ZnRuO4 in P2_1/c, no. 14 was studied in r2SCAN, where its volume equals 10.6 Å³ per atom.
Within the study of adsorption in BEEF-vdW (on RPBE's structures), the (101) facet of LiTi4N5 in C2/m, no. 12 is found to have a BEEF-vdW error estimate for E_ads(O) of 0.37 eV.
The (211) facet of Tb2MgGe2 in P4/mbm, no. 127 was studied in PBEsol, where its surface energy equals 1.32 J/m^2.
K2HfSe3 in C2/m, no. 12 was studied in r²SCAN+rVV10, where its formation enthalpy equals -1.57 eV/atom.
Within r2SCAN, RbBSe3 in P21/c is found to have a bulk modulus K of 16 GPa.
The (01-12) facet of gray antimony (Sb) was studied in rev-vdW-DF2, where its surface energy equals 0.41 J/m^2.
Within HSEsol, Cs16PbHg7I8Br24 in Cm, no. 8 is found to have a theoretical lowest direct bandgap of 3.15 eV, a theoretical SOC-corrected band gap of 3.00 eV, a density of 4.60 g/cm³ and an energy above the convex hull of competing phases of 14 meV atom⁻¹.
The (10-10) facet of MoTe in P6_3/m, no. 176 was studied in PBEsol, where its work function equals 4.89 eV.
Measurements on BaCoO3 (P63/mmc) find an ordered moment of 0.53 μB (for Co, by neutron diffraction, on a powder). BaCoO3 in C2/m, no. 12 was studied in r2SCAN, where its largest atomic magnetic moment equals 0.80 μ_B, its magnetization equals 0.18 T and its energy advantage of parallel spin alignment over the best alternative arrangement equals 4 meV per magnetic atom.
NiMn2N2 in I4/mmm, no. 139 was studied in r2SCAN, where its magnetization M equals 0.03 μB per atom.
The (0001) facet of Nd2TeS2 in P-3m1, no. 164 was studied in HSE06, as a correction to r²SCAN+rVV10 (remark: about 0.5 eV less on a face of like energy; 4f levels left out), where its ionization energy of the lowest-energy surface (HSE06) equals 6.16 eV and its electron affinity (EA) from the HSE06 hybrid functional equals 3.79 eV.
CdZn15Ga8O16N8 in P1, no. 1 was studied in B3LYP, where its theoretical SOC-corrected band gap equals 2.75 eV, its density equals 5.69 g/cm³ and its energy above the convex hull of competing phases equals 29 meV atom⁻¹.